DFT results

TiIrCo2 (space group P4/mmm) by DFT (PBEsol) → Θ_D (elastic) 491.2 K
Na₂Li₂OSe (space group R3m) by PBE+D3 (remark: doubtful: it includes the strain energy of another functional's geometry) → enthalpy of formation -1.22 eV/atom
La₄BiSb (space group Cmmm) by DFT (PBE) → enthalpy of formation -0.83 eV/atom
Pd₄GeTi (space group P6̄m2), P = 3 GPa by AM05 → density of states within about 0.2 eV of the Fermi energy 0.715 states/eV per atom
CsLiCrO4 (space group F-43m), +1.5% biaxial strain in the (111) plane by PET-MAD-S 1.6 (machine-learned potential) (remark: without LO-TO splitting) → highest optical phonon frequency at Γ 920 1/cm
FeO (space group R-3m) by DFT (PBEsol) (remark: doubtful) → lattice parameter c 8.156 Å; vs observed: a = 3.037, c = 7.553 Å (10 K, diffraction)
Na₃GdBr₆ (space group R3), ε_[0001] = +0.75%, uniaxial by DFT (PBE) → V/N 32.6 Å³ per atom
ZrGeSiO₆ (space group P2) by DFT (PBE) → unit-cell edge length a 5.359 Å, b 6.167 Å, lattice parameter c 5.690 Å, mass density 2.856 g/cm³, average distance from each atom to its closest neighbor 1.708 Å, conventional unit cell angle β 117.1 deg
Cs2PtC2 (space group P-3m1) by DFT (r2SCAN) → enthalpy of formation -0.23 eV/atom
hexagonal diamond Si (space group P63/mmc), +1.2% biaxial strain in the (0001) plane by DFT (PBEsol) → lowest optical-branch frequency at the BZ center (negative for an imaginary mode) 94.56 1/cm
Ru₂PtCoSi₄ (space group Pm) by DFT (PBEsol) (remark: doubtful: it includes the strain energy of another functional's geometry) → enthalpy of formation -0.64 eV/atom
Zn₂GaSc₃O₈ (space group R3̄m), keeping the Zn₂GaAl₃O₈ lattice by WC → calculated band gap 3.55 eV
HfTiO₄ (space group C2/m), ε_biax = -1.6% in the (001) plane by PET-OMAD-S (machine-learned potential) → E_strain 5.626 meV atom⁻¹, average of the two in-plane principal stresses (tension taken as positive) -4.028 GPa
Bi₃Sb (space group Cm), ε_[100] = +0.75%, uniaxial by optB88-vdW (remark: doubtful) → density of states within about 0.2 eV of the Fermi energy 0.089 states/eV per atom
B2 RuGa (space group Pm-3m) by DFT (PBEsol) → V/N 13.4 Å³ per atom; vs observed: volume 13.64 Å³/atom (diffraction)
SnReS₃Se (space group P3m1), P = 0.5 GPa by HSEsol → largest on-site spin moment 2.020 μB
Zn2SO4 (space group P2/c) by DFT (PBE) → calculated direct band gap 3.071 eV
Sc₂Ge₃Te₆ (space group R3m) by rev-vdW-DF2 → density of states within about 0.4 eV of the Fermi energy 0.248 states/eV per atom
spinel ZnIn₂O₄ (space group Fd3̄m), ε_[111] = +2%, uniaxial by HSE06@PBE → calculated direct band gap 2.582 eV
Ge₃C (space group P3m1) by DFT-LDA → lowest optical-branch frequency at the BZ center (negative for an imaginary mode) 72.93 1/cm
Sm2Fe15Si2 (space group R-3m) by DFT (PBE) → unit-cell edge length a 8.353 Å, lattice parameter c 12.57 Å
eta2-AlCu, ε_biax = +2.4% in the (100) plane by DFT (PBE) → maximum distance from Al to its first-shell neighbors 3.119 Å, strain perpendicular to the (100) plane -1.445 %
SnSSe (space group P3m1), P3m1 configuration, 10% heteroatomic pairs by r2SCAN+D3(BJ) (remark: doubtful: it includes the strain energy of another functional's geometry) → E − E(P3m1 order, 20% unlike pairs) -0.058 meV atom⁻¹
W₂MoO₉ (space group P4/mmm) by DFT-LDA → V/N 13.5 Å³ per atom
Ga₇AlP₃As₅ (space group Cm) by DFT (PBE) → hole effective mass (harmonic mean over directions) 0.155 mₑ
B₄N₃P (space group P4̄3m) by DFT (r2SCAN) → lowest optical-branch frequency at the BZ center (negative for an imaginary mode) 499.6 1/cm
K₂Ca₂AsBi (space group P4mm) by GW (G0W0@PBE) → calculated band gap 1.29 eV
HfZrC₂ (space group R3̄m), ε_biax = +1% in the (0001) plane by DFT (PBEsol) → unit-cell edge length a 3.312 Å, lattice parameter c 15.97 Å, mass density 9.640 g/cm³, average distance from each atom to its closest neighbor 2.325 Å, distance from carbon to the closest atom in its first coordination shell 2.320 Å, maximum distance from C to its first-shell neighbors 2.341 Å
marcasite-type RuAs₂ (space group Pnnm), P = 16 GPa by DFT (PBEsol) → V/N 15.3 Å³ per atom; vs observed: RuAs2 (Pnnm) at ambient pressure: volume 16.61 Å³/atom (diffraction)
PbSi₃C₂Ge₂ (space group P3m1) by SCAN → density of states within about 0.2 eV of the Fermi energy 0.162 states/eV per atom
Pb₂HgI₆ (space group P3m1) by rev-vdW-DF2 → hole effective mass (harmonic mean over directions) 0.904 mₑ
Cr₆Ir₇In₈Al₈ (space group Fmm2) by DFT (PBE) → net magnetic moment μ 0.00 μ_B/atom